- lead carbide (PbC11) (space group P-6m2): r2SCAN+rVV10 calculated energy gap 0.00 eV
- hafnium vanadium silicide (HfV3Si8) (space group Amm2), -1.5% uniaxial strain along [001]: DFT (PBE) calculated energy gap 0.00 eV
- tantalum niobium molybdenum carbide (Ta2Nb3MoC6) (space group P3m1), -3% biaxial strain in the (11-20) plane, other dimensions held: DFT (PBEsol) calculated energy gap 0.00 eV
- 2H-aluminum nitride, +0.75% shear strain between [0001] and [1-100]: HSE06 hybrid DFT calculated energy gap 5.70 eV; vs observed: unstrained AlN (wurtzite, P63mc): band gap = 6.2 eV (298 K)
- WHfS2Se2 (space group P-6m2): DFT (PBE) calculated energy gap 0.00 eV
- CSi2O6 (space group C222): HSEsol calculated energy gap 7.77 eV
- ordered CsSn0.5Ge0.5Br3 (space group P4/mmm), +0.75% shear strain between [100] and [001]: DFT-LDA calculated energy gap 0.00 eV; vs observed: unstrained CsSn0.5Ge0.5Br3 (alloy, Pm-3m): band gap = 1.9 eV (diffuse reflectance)
- CdZnSSe (space group P3m1): r2SCAN meta-GGA calculated energy gap 1.30 eV; vs observed: Cd0.5Zn0.5S0.5Se0.5 (wurtzite, P63mc): band gap = 2.45 eV (film, 300 K, optical transmission)